lithium zinc phosphide LiZnP in F-43m by PBEsol+D3 -> Poisson's ratio (Voigt–Reuss–Hill average) 0.197, polycrystalline longitudinal elastic wave velocity vl 6.107 km/s, transverse acoustic velocity vT in polycrystalline form 3.751 km/s, Debye temperature ΘD from the average sound velocity 501.1 K
sphalerite-type CdTe by LDA -> Poisson's ratio (Voigt–Reuss–Hill average) 0.351, polycrystalline longitudinal elastic wave velocity vl 3.317 km/s, transverse acoustic velocity vT in polycrystalline form 1.591 km/s, Debye temperature ΘD from the average sound velocity 166.2 K; vs experiment: Poisson's ratio = 0.41 (zincblende), longitudinal speed of sound = 3.08 km/s, transverse speed of sound = 1.7 km/s (zincblende, 300 K), Debye temperature = 162 K (cubic, 300 K)
rocksalt KI by r2SCAN -> Poisson's ratio (Voigt–Reuss–Hill average) 0.277; vs experiment: Poisson's ratio = 0.3
cubic CsPbBr3 in Pm-3m by PBE+D3(BJ) -> Poisson's ratio (Voigt–Reuss–Hill average) 0.306, polycrystalline longitudinal elastic wave velocity vl 2.692 km/s, transverse acoustic velocity vT in polycrystalline form 1.424 km/s, Debye temperature ΘD from the average sound velocity 136.0 K
zincblende SnC in F-43m by PBEsol -> Poisson's ratio (Voigt–Reuss–Hill average) 0.232, theoretical Vickers hardness (Hv, empirical model) 13.26 GPa, polycrystalline longitudinal elastic wave velocity vl 6.078 km/s, transverse acoustic velocity vT in polycrystalline form 3.592 km/s, Debye temperature ΘD from the average sound velocity 470.7 K
LuIn3 intermetallic in Pm-3m by PBE -> Poisson's ratio (Voigt–Reuss–Hill average) 0.312, polycrystalline longitudinal elastic wave velocity vl 3.092 km/s, transverse acoustic velocity vT in polycrystalline form 1.615 km/s, Debye temperature ΘD from the average sound velocity 185.0 K; vs experiment: Debye temperature = 151 K (single crystal, Grüneisen-Bloch fit to resistivity)
zincblende BN by r2SCAN+D4 -> Poisson's ratio (Voigt–Reuss–Hill average) 0.118, theoretical Vickers hardness (Hv, empirical model) 61.36 GPa, polycrystalline longitudinal elastic wave velocity vl 16.34 km/s, transverse acoustic velocity vT in polycrystalline form 10.75 km/s, Debye temperature ΘD from the average sound velocity 1944 K; vs experiment: Poisson's ratio = 0.12 (cubic, polycrystal, 298 K), Knoop hardness = 47 GPa (cubic, HK0.1 load), longitudinal speed of sound = 16000 m/s (zinc blende, orientational average, inelastic X-ray scattering), transverse speed of sound = 11200 m/s, or 11.2 km/s (zinc blende, orientational average, inelastic X-ray scattering), Debye temperature = 1860 K (calorimetric, T→0 limit from published cryogenic heat capacities)
rocksalt BaTe by rSCAN -> Poisson's ratio (Voigt–Reuss–Hill average) 0.251, polycrystalline longitudinal elastic wave velocity vl 3.308 km/s, transverse acoustic velocity vT in polycrystalline form 1.908 km/s, Debye temperature ΘD from the average sound velocity 177.9 K
LiIn in Pm-3m by PBE -> Poisson's ratio (Voigt–Reuss–Hill average) 0.260
NaNi2 in Fd-3m by PBEsol -> Poisson's ratio (Voigt–Reuss–Hill average) 0.257, polycrystalline longitudinal elastic wave velocity vl 5.521 km/s, transverse acoustic velocity vT in polycrystalline form 3.157 km/s, Debye temperature ΘD from the average sound velocity 438.4 K
cubic SrVO3 in Pm-3m by PBEsol -> Poisson's ratio (Voigt–Reuss–Hill average) 0.252, polycrystalline longitudinal elastic wave velocity vl 8.031 km/s, transverse acoustic velocity vT in polycrystalline form 4.624 km/s, Debye temperature ΘD from the average sound velocity 685.3 K
lead niobium oxide PbNbO3 in Pm-3m by PBEsol -> Poisson's ratio (Voigt–Reuss–Hill average) 0.418